At the HSE06 level, zinc blende Si0.5Ge0.5 (+2.25% strain along the [110] axis, no transverse cell relaxation) (remark: without LO-TO splitting) shows a highest-frequency Γ mode without LO–TO splitting of 418 cm-1. Experimentally, Si0.5Ge0.5 (diamond-type random alloy, Fd-3m) has a highest zone-centre phonon of 490 cm⁻¹ (film, 300 K, Raman scattering).
According to PET-MAD-S 1.6 (machine-learned potential), BaMg4SiSn2 [P4/mmm] (remark: without LO-TO splitting) has a highest-frequency Γ mode without LO–TO splitting of 290 cm-1.
At the HSE06 level, Cd2O6SbY [R3] ([0001], [11-20] shear strain component = +0.75%) (remark: without LO-TO splitting) shows a highest-frequency Γ mode without LO–TO splitting of 723 cm-1.
At the r2SCAN level, MgNb2Ni3 [P4/mmm] (+1.6% biaxial (001) strain at constant perpendicular cell length) (remark: without LO-TO splitting) shows a highest-frequency Γ mode without LO–TO splitting of 272 cm-1.
According to PBEsol, Cu2PdZn3 [P4/mmm] (remark: without LO-TO splitting) has a highest-frequency Γ mode without LO–TO splitting of 208 cm-1.
At the r2SCAN level, CaMnP2Rh [I-4m2] (remark: without LO-TO splitting) shows a highest-frequency Γ mode without LO–TO splitting of 391 cm-1.
According to r2SCAN+D3(BJ), ordered Si0.75Ge0.25TeI [P1] (remark: without LO-TO splitting) has a highest-frequency Γ mode without LO–TO splitting of 484 cm-1.
At the PET-MAD-S 1.6 (machine-learned potential) level, O4W2Zn [Fd-3m] (-0.75% (111) biaxial strain) (remark: without LO-TO splitting) shows a highest-frequency Γ mode without LO–TO splitting of 713 cm-1.